CuAu-type GaInP2, +2% biaxial strain in the (001) plane, other dimensions held by AM05 -> computed E_gap 0.76 eV [experiment: unstrained GaInP2 (alloy, F-43m): band gap = 1.9 eV (295 K)]